Simulation summary

LAK gives Ag2PbGeS4 (C2/m) (remark: doubtful: it includes the strain energy of another functional's geometry) a formation energy from the elements of -0.23 eV atom⁻¹. In experiments on Ag2PbGeS4 (phase not stated), the formation enthalpy is -303.6 kJ/mol (298 K, saturated solid solution based on the compound, extrapolated from 240-290 C, EMF).
PET-OMAD-S (machine-learned potential) gives YScIn2N4 (Pm) (+1.5% biaxial strain in the (001) plane) a volume per atom of 12.9 Å³ per atom.
WC gives TaW2Mo (P2/m) (-1% uniaxial strain along [010]) a density of states within about 0.2 eV of the Fermi energy of 0.378 states/eV per atom and an average Fermi velocity of 7.780 10⁵ m/s.
AM05 predicts that hexagonal MnPtGa (P63/mmc) has a total magnetic moment per atom of 1.22 μ_B/atom. Measurements on it find a saturation moment per atom of 0.8767 μB (Ni2In type, powder, 4 K, VSM magnetometry).
CHGNet 0.3.0 (machine-learned potential) gives famatinite-type Cu3AsSe4 (at 1.5 GPa) a volume per atom of 21.6 Å³ per atom.
revPBE+SOC predicts that NiAs-type platinum monobismuthide (P63/mmc) has a density of states within about 0.2 eV of the Fermi energy of 0.479 states/eV per atom and an average Fermi velocity of 8.160 10⁵ m/s.
CHGNet 0.3.0 (machine-learned potential) gives Co2NiSi6 (Immm) (at 8 GPa) a volume per atom of 12.4 Å³ per atom.
PBE gives Sm4NiGa6Al6 (Im-3m) a volume per atom of 19.3 Å³ per atom.
PBE+D3(BJ) predicts that Al3B3N4As2 (P3m1) (at 4.5 GPa) has a volume per atom of 11.0 Å³ per atom.
HSE06+D3(BJ) gives K2SnGeCl6 (P4/mmm) a computed VBM–CBM gap of 0.46 eV.
PBE gives Cu2HgSiSe4 (I-4) (-1.6% biaxial strain in the (001) plane) a volume per atom of 23.1 Å³ per atom.
SevenNet-0 (machine-learned potential) gives Ti5S8 (C2/m) (+2.4% biaxial strain in the (001) plane, other dimensions held) a strain energy of 8.242 meV atom⁻¹ and an average of the two in-plane principal stresses (tension taken as positive) of 2.824 GPa.
r²SCAN+rVV10 gives L10 NiFe (+1.6% uniaxial strain along [001]) a computed VBM–CBM gap of 0.00 eV.
r2SCAN predicts that Mn3Pd3AsP2 (P-62m) has a total magnetic moment per atom of 1.34 μ_B/atom.
PET-MAD-S 1.6 (machine-learned potential) predicts that Li3Al2Bi2 (C2/m) has a lowest zone-centre optic mode frequency (negative when imaginary) of 14.58 cm⁻¹.
LDA gives Ba2CuSe3 (P-6) (at 4.5 GPa) (remark: doubtful: the average over energy may be far from the value at the Fermi level itself, and can even change the other way) a density of states within about 0.2 eV of the Fermi energy of 0.948 states/eV per atom.